First-principles data

| Crystal | Symmetry | System | experiment | Method | Remark | Result |
|---|---|---|---|---|---|---|
| ordered Hf₀.₇₅Zr₀.₂₅N | R3̄m, #166 | (112̄0) slab, t_film = 6.4 Å | - | PET-MAD-S 1.6 (machine-learned potential) | - | surface energy γ 2.83 J m⁻² |
| MoCo | - | (101) film, about 8 Å thick ({111} on the underlying cubic axes), with Ni for the outermost Co | - | PBE | - | DOS within ~0.2 eV of EF 0.904 states/eV per atom |
| ZnCd₃S₂Se₂ | Cm, #8 | (010) slab, t_film = 10.4 Å | - | LDA | doubtful: it includes the strain energy of another functional's geometry | surface energy γ 0.45 J m⁻² |
| cubic caesium lead fluoride | Pm3̄m, #221 | - | volume = 21.77 Å³/atom (diffraction) | PET-MAD-S 1.6+D3(BJ) (machine-learned potential) | - | volume 22.3 Å^3/atom |
| HgZnCu₄Si₂Se₈ | C2, #5 | - | - | PBE | - | ΔE_mix vs. I4̄ Cu₂HgSiSe₄ and I4̄ Cu₂ZnSiSe₄ 3.977 meV atom⁻¹; direction-averaged hole mass mh (harmonic mean) 0.169 m_0 |
| titanium monoarsenide | P6₃/mmc, #194 | - | - | PBE | - | ΔHf -0.92 eV/atom |
| Ti₃Sr₂BaO₉ | P3̄m1, #164 | Ni_Ti (site 1 of 2), doped with 11.1% nickel | - | PBEsol+U | - | calculated electronic gap between occupied and empty levels 1.007 eV |
| PtIrGe₂ | Pmn2₁, #31 | - | - | r2SCAN+rVV10 | - | ΔHf -0.47 eV/atom |
| CdBeSeTe | P3m1, #156 | - | - | PBEsol | - | calculated width of the largest electronic gap close to EF 1.216 eV; calculated electronic gap between occupied and empty levels 1.216 eV |
| MoHf | Cmmm, #65 | (010) slab, t_film = 7.4 Å | - | optB86b-vdW | - | DOS within ~0.2 eV of EF 1.291 states/eV per atom |
| RuMo | P6̄m2, #187 | W_Mo, substitution level 1/18 | - | PET-OMat-S (machine-learned potential) | - | substitution energy E_sub 0.07 eV |
| In₃PAsSb | P3m1, #156 | (112̄0) slab, t_film = 4.3 Å | - | MS2 | - | calculated band gap Eg 1.56 eV |
| gallium mononitride | - | film with its surfaces parallel to the (101̄0) planes, ~8 Å thick, outermost Ga replaced by Sc | - | PBEsol | - | E_vac − E_CBM 2.20 eV |
| Ti₂NCl | P6̄m2, #187 | (112̄0) slab, t_film = 4.5 Å | - | PBE | - | E_vac − E_VBM 4.14 eV |
| zinc blende gallium bismide | - | (110) slab, t_film = 13.4 Å | - | PBEsol | - | surface energy γ 0.42 J m⁻² |
| Sn3SiO8 | Cmmm | neutral O vacancy (next to 3 Sn), 24-atom cell, from the pure elements | - | PBEsol | doubtful: it includes the strain energy of another functional's geometry | ΔEf 3.84 eV |
| NiFeB₂ | Amm2, #38 | Cu_Ni, substitution level 1/6 | - | PBEsol | doubtful: it includes the strain energy of another functional's geometry | substitution energy E_sub 1.30 eV |
| osmium(VI) oxide | Pm3̄m, #221 | N_O, substitution level 1/24 | - | PBE | doubtful | substitution energy E_sub 2.56 eV |
| MoTaN₂ | P6̄m2, #187 | Nb_Ta, substitution level 1/9 | - | PBE | - | DOS within ~0.4 eV of EF 0.427 states/eV per atom |
| Y2ScInN4 | P4mm | (110) surface, 7.1 Å film | - | SCAN | - | E_vac − E_VBM 3.62 eV |
| B32 InNa | - | (001) slab, t_film = 3.7 Å | - | LDA | - | DOS within ~0.2 eV of EF 0.484 states/eV per atom |
| BiSb₃Se₅S | Pm, #6 | - | - | rev-vdW-DF2 | - | crystallographic density Dx 6.134 g/cm³; average nearest-neighbor distance 2.812 Å; length of lattice vector a 7.041 Å; lattice parameter b 4.061 Å; unit-cell edge length c 19.11 Å; cell angle beta (conventional cell) 97.14 deg |
| corundum-type diindium trioxide | R3̄c, #167 | (0001) slab, t_film = 14.6 Å | In2O3 (Ia-3): electron affinity = 4.5 eV | revPBE | - | E_vac − E_CBM 4.85 eV |
| In₃Sc₂YN₆ | Cm, #8 | Vac_In⁰ (site 2 of 3), supercell size: 24 atoms | - | PBE | - | mean outward relaxation of the nearest neighbours around the defect 0.121 Å; max. displacement of host atoms 0.162 Å |
| WNbSe₄ | P6̄m2, #187 | Bi_W, substitution level 1/4 | - | r²SCAN | - | DOS within ~0.4 eV of EF 0.492 states/eV per atom |
| NiCoAs₂ | P3̄m1, #164 | (112̄0) slab, t_film = 7.2 Å | - | PBE | - | average nearest-neighbor distance 2.329 Å; film thickness measured between the outermost atomic centers 5.753 Å; closest atom–atom distance 2.257 Å |
| GeZrO₄ | Cmmm, #65 | (100) slab, t_film = 13.2 Å | - | PBE | - | E_vac − E_VBM 7.68 eV |
| germanium disulphide | P4₂/nmc, #137 | two-dimensional (2D) nanosheet, number of layers: 3 | - | PBE+D3(BJ) | - | average nearest-neighbor distance 2.248 Å; out-of-plane distance between the outermost atoms 13.74 Å; average interlayer distance d 5.447 Å |
| Pt₂LaSi₂ | P4/nmm, #129 | (100) slab, t_film = 6.5 Å | - | PBE | - | average nearest-neighbor distance 2.582 Å; film thickness measured between the outermost atomic centers 4.472 Å; closest atom–atom distance 2.397 Å |
| Li4H8O4Br3Cl | Pm | - | - | PBEsol | - | mean interatomic distance between chlorine and its 2 nearest neighbouring atoms 2.193 Å; mean interatomic distance between bromine and its 2 nearest neighbouring atoms 2.264 Å |
| ordered Mg₀.₂Zn₀.₈Se | Cm, #8 | - | - | PBEsol | - | calculated band gap Eg 1.35 eV |
| WC-type molybdenum mononitride | - | (112̄0) slab, t_film = 5.7 Å | - | PBE | - | surface energy γ 1.82 J m⁻² |